Compound, Symmetry, System, expt., Method, Result
NbSi2 (niobium silicide), Cmcm, -, "NbSi2 (P6222): shear modulus = 153.2 GPa (single crystal, resonant ultrasound spectroscopy), Young's modulus = 362.8 GPa (single crystal, resonant ultrasound spectroscopy)", r2SCAN, shear modulus 91 GPa; Young's modulus 230 GPa
Sc-Ni-Al compound ScNiAl, Imma, "(211) slab, no spin", -, r2SCAN, surface energy 1.6 J/m2
Nb10C7 (niobium carbide), C2/m, -, -, r2SCAN, bulk modulus 236 GPa
MgSc2O4, Fd-3m, -, -, r2SCAN, bulk modulus 156 GPa
Pd-Au-Sn compound Pd3Au6Sn, Cmmm, (010) slab, -, "learned potential, on a structure that it relaxed and DFT didn't", "adsorption energy of OH by a learned potential, on a structure that it relaxed and DFT didn't 1.20 eV"
In3P6N13, R3m, -, -, r2SCAN, bulk modulus 144 GPa
CrV5F24 (chromium vanadium fluoride), P-1, -, -, HSE06, calculated band gap 2.8 eV
Ta4CN3, R3m, (10-11) surface, -, r2SCAN, surface energy 2.6 J/m2
WO2 (tungsten oxide), P2_1/c, -, -, r2SCAN+U, largest atomic moment 0.62 μB; magnetisation 0.00 T
Cu3O4, P-1, -, -, r2SCAN+U+rVV10, volume 10 Å³/atom
Cs7Ca2H11, C2/m, -, -, an estimate of Ce³⁺'s light (r2SCAN+U ΔSCF and a learned potential's force constants), estimated Stokes shift of Ce³⁺ 0.36 eV; estimated width of each of Ce³⁺'s two emission bands at 300 K 334 meV
Y16Zr21N40 (yttrium zirconium nitride), R-3m, -, -, PBEsol, calculated band gap 0.0 eV
AlB2, P6/mmm, -, -, r2SCAN, volume 8 Å³/atom
NaSn2I5 (sodium tin iodide), Pbam, -, -, HSE06+D3, volume 36 Å³/atom
H2SiCO, I212121, -, -, HSE06, calculated band gap 6.9 eV
YVO4, I41/amd, neutral O vacancy, -, PBE0, change of the net moment by a vacancy 0.00 μB
Y8GeSi7, C2, -, -, r2SCAN, formation energy -0.9 eV/atom
BaSrZrO4, P-421m, (001) surface, -, r2SCAN, surface energy 0.6 J/m2
NaNbO2 (sodium niobium oxide), P6_3/mmc, -, -, r2SCAN, formation energy -2.5 eV/atom
NaCa2YO4 (sodium calcium yttrium oxide), I-42m, -, -, HSE06, calculated least direct gap 5.46 eV
W-Ir compound WIr, P2/m, (001) slab, -, r2SCAN, work function 4.6 eV
BeNiAl4O8 (beryllium nickel aluminum oxide), R-3m, (11-20) slab, -, r2SCAN+U, surface energy 1.8 J/m2
Na3Ti8N12 (sodium titanium nitride), P-3m1, (01-12) slab, -, r2SCAN, surface energy 1.1 J/m2
Ca2NiHfO6 (calcium nickel hafnium oxide), P2_1/c, -, -, HSE06, calculated band gap 2.6 eV